Calculations on rock-salt NbC in Fm-3m with PET-MAD-S 1.6 (machine-learned potential) yield a Hill shear modulus of 104.5 GPa, a Hill-averaged Young's modulus of 269.5 GPa, a stiffness matrix element C11 of 495.4 GPa, a stiffness matrix element C12 of 71.99 GPa, a stiffness matrix element C44 of 62.39 GPa and a Poisson's ratio (Hill) of 0.289. Measurements on NbC (Fm-3m) find a shear modulus of 167 GPa (average shear modulus), a Young's modulus of 580 GPa, a C11 of 620 GPa (rock salt, single crystal), a C12 of 200 GPa (rock salt, single crystal), a C44 of 150 GPa (rock salt, single crystal) and a Poisson's ratio of 0.22 (experiment of Brown et al. 1966). Calculations on tetragonal intermetallic V2FeIr9 in P4/mmm with SevenNet-0 (machine-learned potential) (remark: not the ground state) yield a Hill shear modulus of 91.49 GPa, a Hill-averaged Young's modulus of 249.6 GPa, a stiffness matrix element C11 of 394.3 GPa, a stiffness matrix element C12 of 264.8 GPa, a stiffness matrix element C13 of 264.2 GPa and a stiffness matrix element C33 of 383.6 GPa. Calculations on Au3Bi in Pmmn with DFT (PBEsol) yield a mean density of states in a window of roughly ±0.2 eV centred on EF of 0.418 states/eV per atom. With MEAM (force field), we obtain for tetragonal CSi7 in P-4m2 ([110] axis strained uniaxially by +1.5%) a V/N of 17.7 Å3/atom.